DFT results

Mn<sub>3</sub>Nb<sub>6</sub>O<sub>11</sub> (P-3m1) by HSE06 -> highest Γ-point phonon frequency without LO–TO splitting (HSE06) 704 cm^-1
Ru<sub>5</sub>Si<sub>3</sub> (Pbam) by GGA-PBEsol -> compression modulus 276 GPa
α-SrCN2 (Pnma) by HSE06, with r2SCAN's spin-orbit correction -> theoretical photodiode band gap 4.84 eV
Rb<sub>2</sub>PtC<sub>2</sub> (P-3m1) by r²SCAN -> ρ 4.93 g cm⁻³, energy relative to the most stable decomposition products -50 meV atom⁻¹, cohesion energy 4.64 eV/atom
Si<sub>2</sub>Te (R-3m) by HSE06 with spin-orbit coupling -> bandgap calculated using HSE06 with SOC 0.00 eV, HSE06 topological band gap 0.00 eV
SrGa<sub>2</sub>O<sub>4</sub> (P6<sub>3</sub>) by r2SCANh -> volume 14.3 A^3/atom; vs expt.: SrGa2O4 (P21/c): volume 14.42 Å³/atom (diffraction)
DyAuTl<sub>2</sub> (I4/mmm) by anisotropic Eliashberg theory in r2SCAN -> anisotropic Migdal–Eliashberg critical temperature T<sub>c</sub> calculated with r²SCAN 1.7 K
KGd<sub>2</sub>CuS<sub>4</sub> (Cmcm) by Boltzmann equation in the hybrid HSE06 -> relative coherence contribution to the lattice thermal conductivity at 300 K (BTE, HSE06) 6.16 %, average phonon linewidth as a percentage of frequency at 300 K from a BTE calculation at the HSE06 level 2.50 %
PdTe<sub>2</sub> (P-3m1) by r2SCAN+rVV10 -> ΔE<sub>f</sub> -0.35 eV/atom; vs expt.: formation enthalpy -75.75 kJ/mol, or -0.2617 eV/atom (298.15 K, solution calorimetry)
CePa<sub>2</sub>O<sub>7</sub> (R-3m) by r2SCAN+rVV10 -> modulus of elasticity in shear 73 GPa, modulus of elasticity 195 GPa
ZrCoGe (Pnma) by r²SCAN -> compression modulus 149 GPa
TiSiO4 (Cmmm) by Boltzmann equation in the hybrid HSE06 -> relative coherence contribution to the lattice thermal conductivity at 300 K (BTE, HSE06) 2.01 %, HSE06 anisotropy ratio (max/min) of the lattice thermal conductivity at 300 K 1.83, smallest eigenvalue of the HSE06 κ<sub>l</sub> tensor at 300 K 19.44 W/mK, mean fractional phonon linewidth ⟨Γ/ω⟩ at T = 300 K from HSE06 1.9 %, average lattice thermal conductivity at 300 K from the Boltzmann transport equation (HSE06) 26.05 W/mK